First-principles data

We ran DFT (r2SCAN) on TiGeO4 (space group F-43m) and found that its volume is 23 Å^3/atom.

We ran revTPSS on wurtzite AlN (space group P6_3mc) (-1.5% biaxial strain in the (11-20) plane) and found that its volume is 10 Å^3/atom. Experiment gives unstrained AlN (P63mc) a volume of 10.43 Å³/atom (diffraction).

We ran HISS on Ga5N2P3 (space group R3m) (remark: doubtful: the gap is so narrow that the bands may be inverted) and found that its electron effective mass m* is 0.13 m_e.

When Cd2Pb2S3Te (space group Pm) (+1.5% uniaxial strain along [010]) is calculated with DFT (PBEsol), the volume is 29 Å^3/atom.